Compound & Symmetry & System & Theory & Remark & Magnetization M [μB per atom] & observed \\
\hline
alpha-Cl$_3$Ti & - & 2D sheet, 1L & rev-vdW-DF2 & - & 0.2 & - \\
Br$_4$CrCu & P2/m & 2D sheet, 1L & r²SCAN+rVV10 & - & 0.6 & - \\
CuNi$_3$ & - & slab model of the (111) surface, about 8 Å thick, with silver in place of the outermost copper & DFT-PBEsol & - & 0.4 & - \\
NiFe & - & (001) film, about 8 Å thick ({311} on the underlying cubic axes) & DFT-r2SCAN & - & 1.8 & - \\
L12 FeNi$_3$ & Pm$\bar{3}$m & (111) surface plane, 4.0 Å thick & DFT-PBEsol & - & 1.2 & - \\
CInMn$_3$ & Pm$\bar{3}$m & - & DFT-r2SCAN & - & 2.0 & - \\
MnCoPdNi & Pmm2 & - & DFT-PBE & - & 1.6 & - \\
MnSe$_2$ & Pa$\bar{3}$ & (001) surface plane, 5.8 Å thick & DFT-r2SCAN & not the ground state & 1.0 & - \\
VTaTe4 & P2/m & - & PBE+D3(BJ) & - & 0.2 & - \\
LiMg$_2$Mn$_3$O$_8$ & R3m & - & DFT-PBE & - & 0.6 & - \\
tetragonal O$_3$RuSr & I4/mcm & - & DFT-PBE & - & 0.3 & O3RuSr (orthorhombic): saturation moment per atom 0.28 μB (low temperature) \\
fct FePt & - & (110) surface plane, 9.5 Å thick & WC & - & 1.7 & - \\
NiPd & - & slab model of the (110) surface, thickness ≈ 9 Å, indexed as {100} in the underlying cubic cell, Pt substituted for the outermost Pd & DFT-r2SCAN & - & 0.7 & - \\
B2 CoHf & Pm$\bar{3}$m & (110) surface plane, 6.6 Å thick & DFT-PBEsol & not the ground state; doubtful & 0.0 & - \\
DyAlO3 & R-3c & - & DFT-PBE & - & 1.0 & - \\
MnPSe3 & - & sheet & DFT-HSE06 & - & 1.0 & - \\
F$_4$FeMg & Cmmm & (100) surface plane, 13.3 Å thick & DFT-PBEsol & - & 0.7 & - \\
Fe$_3$Si & Pm$\bar{3}$m & (111) surface plane, 6.2 Å thick & DFT-PBE & - & 1.6 & - \\
As$_3$Cl$_3$Mn$_2$P$_2$ & P31m & - & DFT-PBEsol & - & 0.9 & - \\
rutile O$_2$V & - & (100) surface plane, 11.3 Å thick & DFT-PBE & - & 0.3 & - \\
Mo$_2$Si$_6$W & - & slab model of the (001) surface, film thickness ca. 10 Å, Miller indices {100} in the underlying tetragonal lattice, Ti substitution at the outermost Mo positions & AM05 & - & 0.0 & - \\
L10 CoPt & P4/mmm & (110) surface plane, 7.5 Å thick & DFT-PBEsol & - & 1.2 & - \\
CrN$_4$Ti$_3$ & C2/m & (010) surface plane, 4.4 Å thick & DFT-r2SCAN & - & 0.3 & - \\
hexagonal FeGe & P6/mmm & - & DFT (LDA) & - & 0.7 & FeGe (cubic B20, P213): saturation moment per atom 0.5 μB \\